GdOs₃B₂ (#191)
functional: r²SCAN
maximum local moment m_max: 7.08 μ_B
μ_0M_s: 0.97 T
magnitude of the spin polarisation P at the Fermi energy: 5 %
E(lowest non-FM order) − E(FM): 22 meV per magnetic atom

La₅Cu₄GaAl₁₅ (#79)
functional: r²SCAN
V/N: 20 Å3/atom

YMnTe₃ (#62)
functional: r2SCAN+rVV10
net magnetic moment μ: 0.8 μB/atom

ZrMo₂O₅ (#1)
functional: r²SCAN
heat of formation: -2.5 eV atom⁻¹

gallia (201) (#9)
functional: r²SCAN
surface energy γ: 0.9 J/m²

ZrFe2Co2Si2 (Pnnm)
functional: r²SCAN
maximum local moment m_max: 2.64 μ_B
μ_0M_s: 0.99 T
magnitude of the spin polarisation P at the Fermi energy: 15 %
E(lowest non-FM order) − E(FM): 83 meV per magnetic atom

YCo (#141)
functional: r²SCAN
shear modulus: 27 GPa
Young's modulus (Y): 72 GPa

ordered Mg₀.₁₂₅Zn₀.₈₇₅Se (#216)
functional: HSE
calculated band gap: 2.5 eV

Cu3InO3 (P-1)
functional: r²SCAN
net magnetic moment μ: 0.0 μB/atom

Sm4EuNi3C (P21/m)
functional: r²SCAN
remark: 4f moments left out; the magnetic order is undecided
net magnetic moment μ: 0.0 μB/atom

SrCu₂F₆ (#60)
functional: r²SCAN
heat of formation: -2.6 eV atom⁻¹

YTaF8 (P21)
functional: HSE06+D3
calculated band gap: 8.2 eV

TaIrSe4 (Pmn21)
functional: r2SCAN+rVV10
V/N: 22 Å3/atom

BaMn₂O₃ (#43)
functional: r²SCAN
maximum local moment m_max: 3.74 μ_B
μ_0M_s: 0.00 T
E(lowest non-FM order) − E(FM): -155.3 meV per magnetic atom
experiment: BaMn2O3 (monoclinic low-temperature antiferromagnetic phase, C2/m): ordered moment 4.7 μB (for Mn, neutron powder diffraction)

K4CdSbAs (R3m)
functional: r²SCAN
theoretical density: 2.65 g/cm^3
decomposition energy (negative if stable): 15 meV per atom
atomization energy per atom: 1.97 eV atom⁻¹

K₃Ni₃GeTa₃O₁₇ (#156)
functional: HSE
calculated lowest direct bandgap: 2.34 eV

TaVFe₂SnSb (#115)
functional: r²SCAN
net magnetic moment μ: 0.2 μB/atom

CaMgTe2 (R-3m), (10-14) surface
functional: r2SCAN+rVV10
surface energy γ: 0.4 J/m²

YCu₃Ge₂ (#191)
functional: r²SCAN
V/N: 16 Å3/atom

Fe₂Co₄AlGe (#123)
functional: r²SCAN
V/N: 11 Å3/atom

Sr₂MnOS₃ (#1)
functional: r²SCAN
maximum local moment m_max: 4.18 μ_B
E(lowest non-FM order) − E(FM): -141 meV per magnetic atom

CaZn₂O₃ (#156)
functional: r²SCAN
V/N: 12 Å3/atom

CuCF₆ (#140)
functional: r2SCAN+rVV10
maximum local moment m_max: 0.70 μ_B
μ_0M_s: 0.00 T
E(lowest non-FM order) − E(FM): -148 meV per magnetic atom

ScSi₃ (#63)
functional: r²SCAN
net magnetic moment μ: 0.0 μB/atom

Li7SbS2 (Imm2), (001) surface
functional: r2SCAN+rVV10
remark: may be polar
surface energy γ: 0.5 J/m²

InGaS₃ (#36)
functional: r2SCAN+rVV10
heat of formation: -0.8 eV atom⁻¹

vanadium(IV) telluride (120) (#58)
functional: r2SCAN+rVV10
work function φ: 5.2 eV
experiment: VTe2 (P-3m1): work function 4.7 eV (film, 1 layer, (001) face, 300 K, synchrotron photoemission)

chromium(II) hydride (#139)
functional: r²SCAN
V/N: 7 Å3/atom

Pd₆In₅ (#71)
functional: the RPA on formation and cohesion (on r2SCAN's orbitals)
remark: from fcc In
RPA energy of formation ΔE_f: -0.51 eV atom⁻¹

YBiIn₂O₆ (#11)
functional: r2SCAN+rVV10
V/N: 13 Å3/atom

AuAl (Pnma)
functional: r²SCAN
shear modulus: 28 GPa
Young's modulus (Y): 78 GPa

Mn₃FePt₂ (#65)
functional: r²SCAN
V/N: 14 Å3/atom